Computed values

1. SnGe2Se2Te (P3m1, #156), +1.5% uniaxial strain along [11-20]: DFT-PBE strain averaged over the two transverse directions -0.487 %
2. WSiC2 (P3m1, #156): optB86b-vdW density of states within about 0.4 eV of the Fermi energy 0.364 states/eV per atom
3. sodium tin sulfide Na6Sn2S7 (C2/c, #15), -1.5% biaxial strain in the (100) plane: PET-OMAD-S (machine-learned potential) V/N 24 Å^3/atom [measured: unstrained Na6Sn2S7 (C2/c): volume 24.72 Å³/atom (diffraction)]
4. ordered Hf0.25Zr0.25Ti0.5O2 (Amm2, #38): SCAN (remark: doubtful) mh* (harmonic average over directions) 1.234 mₑ
5. zincblende silicon carbide, +2.25% biaxial strain in the (110) plane: PET-OMAD-S (machine-learned potential) V/N 11 Å^3/atom [measured: unstrained SiC (F-43m): volume 10.35 Å³/atom (diffraction)]
6. SiTeH2 (P4/mmm, #123): rev-vdW-DF2 (remark: without LO-TO splitting) highest-frequency Γ mode without LO–TO splitting 1153 cm-1
7. scandium aluminum nitride Sc4Al3N7 (R-3m, #166), R-3m order with 43% unlike pairs: SCAN (remark: doubtful: it includes the strain energy of another functional's geometry) heat of formation -1.8 eV atom⁻¹
8. Ta2O5 (Pmmn), -0.5% biaxial strain in the (100) plane: DFT-PBE effective mass of electrons 0.42 mₑ
9. ordered MoSTe0.5Se0.5 (P3m1, #156), +1% uniaxial strain along [11-20]: rev-vdW-DF2 strain averaged over the two transverse directions -0.180 %
10. InAlP2 (R3m), -2% biaxial strain in the (0001) plane: HSE03 calculated Eg (direct) 1.785 eV [measured: Al0.5In0.5P (alloy, F-43m): smallest direct gap 2.69 eV (film, 5 K)]
11. CdSiNSb (P3m1, #156): MACE-MPA-0 (machine-learned potential) (remark: without LO-TO splitting) highest-frequency Γ mode without LO–TO splitting 784 cm-1
12. ordered Ga0.75In0.25N (Cmmm, #65): DFT (LDA) heat of formation -0.2 eV atom⁻¹
13. ordered Hg0.5Zn0.5S0.5Te0.5 (P3m1, #156), at 4.5 GPa: DFT-PBEsol ΔV/V0 -7.456 %
14. strontium manganese oxide Sr2Mn2O5 (P4/mmm, #123), spins ferromagnetic: DFT (LDA) density of states within about 0.2 eV of the Fermi energy 0.214 states/eV per atom, spin polarization near the Fermi level -5.41 %, largest local spin magnetic moment μ_spin 3.080 μ_B [measured: Sr2Mn2O5 (Pbam): ordered moment 3.44 μB (for Mn, at 20 K, by neutron diffraction, on a powder)]
15. chromium tantalate (Cmmm, #65): MACE-MPA-0 (machine-learned potential) GH 100.0 GPa, Young's modulus (Voigt–Reuss–Hill average) 258.1 GPa, ν_VRH 0.290, longitudinal wave velocity of the polycrystalline aggregate 6.806 km s⁻¹, polycrystalline shear wave velocity 3.704 km s⁻¹, θD from elastic constants 548.7 K [measured: CrTaO4 (alloy, P42/mnm): shear modulus 107 GPa, Young's modulus 268 GPa]
16. cesium copper trichloride (C2221, #20), -1% biaxial strain in the (001) plane: BLYP+D3 V/N 29 Å^3/atom [measured: unstrained CsCuCl3 (P6122): volume 26.94 Å³/atom (diffraction)]
17. TiWO5 (Pm), at 7.5 GPa: DFT-r2SCAN V/N 11 Å^3/atom
18. ordered Mg0.5Zn0.5O (R-3m, #166), -1% biaxial strain in the (0001) plane: DFT (LDA) strain energy 2.279 meV/atom, half-trace of the in-plane stress tensor (compression negative) -4.026 GPa
19. anti-CdI2-type Ti2O (P-3m1), +1.5% biaxial strain in the (0001) plane: DFT (LDA) density of states within about 0.2 eV of the Fermi energy 0.355 states/eV per atom, strain energy 5.893 meV/atom, half-trace of the in-plane stress tensor (compression negative) 5.309 GPa
20. TaSbO5 (Pmmm): DFT-PBEsol mh* (harmonic average over directions) 1.431 mₑ, ΔE vs. Pmma order 15.38 meV/atom
21. ordered Cd0.5Zn0.5Se (P3m1, #156): DFT-PBEsol density 5.508 g cm⁻³, mean nearest-neighbour distance 2.511 angstrom, a-axis lattice constant 4.131 angstrom, c 13.70 angstrom, average of the 4 shortest interatomic distances from the Se site 2.546 angstrom
22. barium iron niobate (P4/mmm, #123), P4/mmm order with 33% unlike pairs: DFT-HSE06 (remark: not the ground state) largest local spin magnetic moment μ_spin 4.234 μ_B
23. Nb3Mo5N8 (Cm): PET-MAD-S 1.6 (machine-learned potential) (remark: without LO-TO splitting) highest-frequency Γ mode without LO–TO splitting 595 cm-1
24. magnesium scandium niobium oxide MgSc2NbO6 (R32, #155): DFT-PBEsol V/N 12 Å^3/atom
25. Mn-Co compound Mn3Co (P4/mmm, #123): LDA (VWN) (remark: doubtful) density of states within about 0.2 eV of the Fermi energy 1.233 states/eV per atom, mean Fermi velocity ⟨vF⟩ 1.923 10⁵ m/s, spin polarization near the Fermi level 71.27 %, largest local spin magnetic moment μ_spin 2.523 μ_B
26. indium niobium carbide InNbC2 (P63mc, #186): HSE06@PBE calculated energy band gap 1.2 eV
27. zabuyelite (lithium carbonate): HSE06@PBE calculated energy band gap 7.2 eV [measured: optical gap 7.5 eV (roughly, between 7.1 and 7.6 eV by the onset's assumed shape, at 295 K, by reflection electron energy loss spectroscopy)]
28. gallium aluminum phosphide Ga2AlP3 (P3m1, #156), -2.4% uniaxial strain along [1-100]: DFT-PBEsol calculated Eg (direct) 1.807 eV
29. yttrium scandium indium nitride YSc2InN4 (R3m, #160): MACE-MPA-0+D3(BJ) (machine-learned potential) C44 116.4 GPa, ν_VRH 0.226, longitudinal wave velocity of the polycrystalline aggregate 7.704 km s⁻¹, polycrystalline shear wave velocity 4.585 km s⁻¹, θD from elastic constants 653.5 K
30. bismuth vanadate (Cmmm, #65): DFT-PBEsol density 7.071 g cm⁻³, mean nearest-neighbour distance 1.941 angstrom, a-axis lattice constant 6.979 angstrom, b 7.037 angstrom, c 3.098 angstrom, average of the 6 shortest interatomic distances from the Bi site 2.292 angstrom [measured: BiVO4 (pucherite, Pbcn): density 6.57 g/cm³]
31. Nd-V-Co compound NdV6Co6 (P6/mmm, #191): DFT-PBE heat of formation -0.1 eV atom⁻¹
32. tungsten tin sulfide WSnS4 (P-6m2, #187): PBE+D3(BJ) (remark: without LO-TO splitting) highest-frequency Γ mode without LO–TO splitting 402 cm-1